Computed values

* Cu2InPd2Sn (100) [#107], 7.5 Å thick layer: r²SCAN workfunction 4.53 eV
* Ge6MgN6O6Pb2 [#148]: MACE-MPA-0 (machine-learned potential) mean atomic volume 16.8 A^3/atom
* Cu2Sn3 [#167]: GGA-PBEsol computed band gap 0.00 eV
* N7Ti5Zr2 [#139]: v2-sregTM N(E) within ~0.4 eV of EF 0.406 states/eV per atom
* B2CoLaRu (100) [#119], 5.6 Å thick layer: BEEF-vdW workfunction 4.17 eV
* Pd13In3 [Amm2], neutral Pd vacancy (site 5 of 7), 32-atom cell: HSE N(E) within ~0.4 eV of EF 0.456 states/eV per atom
* H2INa3, film with its surfaces parallel to the (100) planes, thickness ≈ 9 Å, indices referred to the ordered cell: HISS computed smallest direct gap 4.752 eV
* Pd6Pt2V [#69]: GGA-PBEsol mean atomic volume 14.4 A^3/atom
* Cr4V5Zn [#123]: MACE-MPA-0 (machine-learned potential) E_form -0.04 eV per atom
* Br5ClLiRbSn [#1]: GGA-PBEsol energy relative to the composition-weighted average of RbLiSnCl6 and RbLiSnBr6 in their P312 forms -0.251 meV per atom
* Y2Ni3Cu [P63/mmc], (10-10) surface, 13.2 Å film: r²SCAN nearest-neighbor distance averaged over all atoms 2.582 angstrom, film thickness t from the outermost nuclear positions 12.12 angstrom, shortest interatomic distance 2.384 angstrom
* Co3Si (100) [#139], 5.3 Å thick layer: EV93 workfunction 4.22 eV
* V2O5 [C2/m], sheet, 1 layer: r2SCAN+D3(BJ) computed smallest direct gap 2.510 eV [measured: bulk V2O5 (Pmmn): smallest direct gap 2.3 eV (powder, diffuse reflectance)]
* L21 Cu2GdIn (110), 7.0 Å thick layer: r²SCAN (remark: doubtful: it includes the strain energy of another functional's geometry) surface formation energy 1.23 J m-2
* Pd (0001) [#166], 20.4 Å thick layer: MS1 workfunction 5.21 eV [measured: Pd (Fm-3m): work function 5.12 eV (given as chemical potential of solid metal)]
* ordered In0.5Ga0.5P0.5Sb0.5 [#24], neutral antisite Ga on the In sublattice (GaIn), 32-atom cell, μi = μi(pure element): GGA-PBEsol E_f -0.22 eV